Calculated properties

HSE06 gives Ge3Si3N8 in P-6 (+2.4% biaxial strain in the (0001) plane) a calculated lowest direct bandgap of 4.153 eV.
GFN1-xTB (tight binding) predicts that 14H-silicon carbide (biaxially strained by +1.5% in the (10-10) plane) has a calculated lowest direct bandgap of 2.837 eV. As measured, unstrained SiC (3C, F-43m) has a smallest direct gap of 5.8 eV (X5v-X1c critical point transition, assigned with band calculation, reflectivity).
HSE06+D3(BJ)-ATM predicts that AlGa2In3P6 in C222, No. 21 (in the In3Ga2AlAs6 lattice) has a calculated lowest direct bandgap of 1.340 eV.
PBE predicts that CaSrTi2O6 in Pmm2 has a calculated lowest direct bandgap of 2.398 eV.
PBE0@PBE gives Te2MoO9 in Cmmm, No. 65 (under 5 GPa) a calculated lowest direct bandgap of 3.612 eV.
HSE06@PBE predicts that zinc metastannate in R32, No. 155 has a calculated lowest direct bandgap of 3.058 eV. When ZnSnO3 (R-3) is measured, the optical gap is 3.7 eV (at an unstated temperature, by optical absorption).
PBE0@PBE predicts that ordered Ge0.75Si0.25O2 in P2, No. 3 (biaxially strained by -0.5% in the (001) plane) has a calculated lowest direct bandgap of 5.346 eV.
PBE0@PBE predicts that SnSi7 in Pm has a calculated lowest direct bandgap of 1.356 eV.